Computed values

| formula | space group | case | theory | remark | result | expt. |
|---|---|---|---|---|---|---|
| GaIn₂SSe₂ | - | isolated sheet, uniaxial strain of +1.5% parallel to the shortest primitive vector | PBEsol | - | energy difference ΔE with respect to the unstrained lattice 1.178 meV/atom; σ2D (uniaxial, tensile positive) 0.821 N/m | - |
| ordered CuIn₀.₅Ga₀.₅O₂ | P3̄m1 | -2.4% (0001) biaxial strain | MACE-MPA-0+D3(BJ) (machine-learned potential) | - | volume 12.2 A^3/atom | - |
| MgZnO2 | Cmmm | +0.8% biaxial strain in the (001) plane | PBE+D3 | - | volume 12.8 A^3/atom | - |
| Ti4Ru5Ni | P4/mmm | - | optB88-vdW | - | magnetic moment 0.05 μB/atom | - |
| HfN₆Zr₅ | Cm | -2.4% (001) biaxial strain | PBE | - | electronic DOS in a window of about ±0.4 eV centered on the Fermi energy 0.244 states/eV per atom | - |
| hcp Ru | - | -2.4% (101̄0) biaxial strain | RPBE | - | calculated VBM–CBM gap 0.00 eV | unstrained Ru (P63/mmc): band gap = 0 eV (a metal, no gap) |
| Lu4AlNbO10 | Cc | -3.6% biaxial strain in the (100) plane | r2SCAN | doubtful | electron effective mass m* 4.64 mₑ | - |
| Al₄O₈Sn | C2/m | +1.5% (001) biaxial strain | SevenNet-0 (machine-learned potential) | - | energy difference ΔE with respect to the unstrained lattice 4.888 meV/atom; avg. in-plane stress (+ = tension) 4.745 GPa | - |